ZrCo3B2 (P6/mmm): calculated and measured properties

### Volume
| source | value | notes |
|---|---|---|
| PET-OMAD-S (machine-learned potential) | 10.01 Å³/atom | calculated |
| PBEsol | 10.03 Å³/atom | calculated |
| PET-OMat-S (machine-learned potential) | 10.32 Å³/atom | calculated |
| SevenNet-l3i5 (machine-learned potential) | 10.4 Å³/atom | calculated |
| OFR2 | 10.08 Å³/atom | calculated |
| HSE06 | 9.99 Å³/atom | calculated |
| PBE | 10.33 Å³/atom | calculated |
| MACE-MPA-0 (machine-learned potential) | 10.28 Å³/atom | calculated |
| r2SCAN+rVV10 | 10.08 Å³/atom | calculated |
| r2SCAN | 10.14 Å³/atom | calculated |
| expt. | 10.39 Å³/atom | diffraction |

### Lattice constant a
| source | value | notes |
|---|---|---|
| PBE | 4.845 Å | calculated |
| PBEsol | 4.791 Å | calculated |
| r2SCAN | 4.824 Å | calculated |
| expt. | 4.863 Å | diffraction |

### Lattice constant c
| source | value | notes |
|---|---|---|
| PBE | 3.037 Å | calculated |
| r2SCAN | 3.007 Å | calculated |
| PBEsol | 3 Å | calculated |
| expt. | 3.043 Å | diffraction |